crystal & space group & system & method & remark & result & observed \\
\hline
In$_6$AsSb$_5$ & P$\bar{4}$m2 & neutral antisite arsenic on the antimony sublattice (As$_{Sb}$) (site 1 of 3), supercell size: 24 atoms, reference: pure elements & GGA-PBE & - & formation energy E$_f$ -0.13 eV & - \\
RuS$_2$ & Pnnm & manganese dopant on a ruthenium site (Mn$_{Ru}$), 1 out of 8 & r2SCAN+rVV10 & - & total spin magnetic moment of the cell 1 μB; largest local magnetic moment (spin contribution) 1.221 μB & - \\
PbCdSSe & R3m & (11$\bar{2}$0) surface plane, 4.2 Å thick film & r²SCAN & - & conduction band minimum below the vacuum level 3.28 eV & - \\
Li$_2$ClF & P4/mmm & (110) surface plane, 21.2 Å thick film & GGA-PBEsol & - & ionization energy 7.42 eV & - \\
L12 NiAu3 & Pm-3m & (111) surface, 9.1 Å film & GGA-PBEsol & doubtful & mean density of states in a window of roughly ±0.2 eV centred on E$_F$ 0.757 states/eV per atom & - \\
Ga$_3$PAs$_2$ & P3m1 & - & PBE0@PBE & - & theoretical E$_g$ (direct) 2.358 eV & - \\
ferroelectric orthorhombic ZrO$_2$ & - & (100) surface plane, 5.3 Å thick film & GGA-PBE & doubtful: the cells may differ in a second way, such as a distortion that only some of them made, so their differences needn't come from the stated change & ionization energy 7.31 eV & - \\
In$_2$GaAlN$_4$ & Cm & neutral vacancy on the aluminum sublattice (V$_{Al}$), supercell size: 32 atoms, reference: pure elements & GGA-PBE & - & formation energy E$_f$ 8.34 eV & - \\
ordered In0.25Ga0.25Al0.5N & R3m, #160 & indium-site zinc (Zn_In), site fraction 1/4 & GGA-PBE & doubtful & energy of substitution 0.21 eV & - \\
CoAgAl & P3m1 & (11$\bar{2}$0) surface plane, 4.2 Å thick film & r²SCAN & - & mean density of states in a window of roughly ±0.2 eV centred on E$_F$ 0.604 states/eV per atom; spin polarization near E$_F$ -19.74 %; largest local magnetic moment (spin contribution) 1.978 μB & - \\
In$_3$GaN$_3$As & P3m1 & (11$\bar{2}$0) surface plane, 8.9 Å thick film & GGA-PBEsol & doubtful & work function 4.30 eV & - \\
Si$_2$GeSn & P3m1 & (11$\bar{2}$0) surface plane, slab thickness 8.2 Å, H-passivated & AM05 & - & ionization energy 4.54 eV & - \\
HfSi3O8 & P2/m & N substituting for O (site 2 of 4), 12.5% N & rSCAN & - & total spin magnetic moment of the cell 1 μB; largest local magnetic moment (spin contribution) 0.550 μB & - \\
PdSi & P2$_1$3 & arsenic dopant on a silicon site (As$_{Si}$), 1 out of 16 & GGA-PBE & - & energy of substitution 0.36 eV & - \\
chalcopyrite CuInS$_2$ & I$\bar{4}$2d & (110) surface plane, 5.9 Å thick film & GGA-PBEsol & - & conduction band minimum below the vacuum level 4.21 eV & CuInS2 (chalcopyrite, I-42d): electron affinity = 4.04 eV \\
BaSrTi$_2$O$_6$ & Fm$\bar{3}$m & - & GGA-PBEsol & - & heat of formation -3.24 eV atom⁻¹ & - \\
SnGeSi & Cm & (010) surface plane, slab thickness 4.2 Å, H-passivated & GGA-PBEsol & - & ionization energy 4.93 eV & - \\
Sc3In2AlN6 & C2/m & (100) surface, 14.3 Å film & PET-MAD-S 1.6 (machine-learned potential) & - & surface energy σ 2.22 J/m^2 & - \\
Zr$_2$SiGe & Pmn2$_1$ & (100) surface plane, 3.8 Å thick film & PET-MAD-S 1.6 (machine-learned potential) & - & surface energy σ 1.75 J/m^2 & - \\
BP & I$\bar{4}$m2 & neutral antisite phosphorus on the boron sublattice (P$_{B}$), in-plane strain: +1.6% biaxial, plane: (001), cell size: 32 atoms, μ_P at the P-rich limit & LDA & doubtful: it includes the strain energy of another functional's geometry & formation energy E$_f$ 2.04 eV & - \\
InAlPAs & Pm & (010) surface, 14.3 Å film & GGA-PBEsol & - & ionization energy 5.24 eV & - \\
GeSi$_7$ & R3m & antimony dopant on a germanium site (Sb$_{Ge}$), 1 out of 4 & GGA-PBEsol & - & theoretical largest E$_g$ near the Fermi energy 0.301 eV; theoretical HOMO-LUMO gap 0.000 eV & - \\
SnSi4C3Ge2 & P3m1 & (11-20) surface, 5.2 Å film & PET-OMAD-S (machine-learned potential) & - & surface energy σ 0.99 J/m^2 & - \\
zinc-blende GaN & F$\bar{4}$3m & (110) surface plane, 14.6 Å thick film & WC & doubtful: it includes the strain energy of another functional's geometry & surface energy σ 2.01 J/m^2 & - \\
SnSiC$_2$ & P6$_3$mc & (11$\bar{2}$0) surface plane, 8.4 Å thick film & PBE0@PBE & - & ionization energy 5.49 eV & - \\
BaSnS$_2$ & P2$_1$/c & - & PET-OMat-S (machine-learned potential) & - & atomic volume 31.0 Å³/atom & volume = 28.57 Å³/atom (diffraction) \\
MgSnN$_2$ & P$\bar{6}$m2 & - & GGA-PBE & - & a-axis length 3.737 Å; c lattice constant 4.400 Å & - \\
AgBiS & Pnma & (010) surface plane, 6.6 Å thick film & HSEsol & - & theoretical energy band gap 1.07 eV & - \\
SnGe & P63mc & Sb substituting for Ge, 1 in 18 & LDA & doubtful: it includes the strain energy of another functional's geometry & energy of substitution 0.44 eV & - \\
Ga$_3$AlAs$_2$P$_2$ & Cm & (010) surface plane, 9.8 Å thick film & HSE06@PBE & - & theoretical E$_g$ (direct) 1.945 eV & - \\
W$_6$C$_5$ & C2/m & - & LDA & doubtful: it includes the strain energy of another functional's geometry & heat of formation 0.07 eV atom⁻¹ & - \\
GaBP2 & P3m1 & (11-20) surface, 5.2 Å film & LDA & doubtful: it includes the strain energy of another functional's geometry & surface energy σ 0.96 J/m^2 & - \\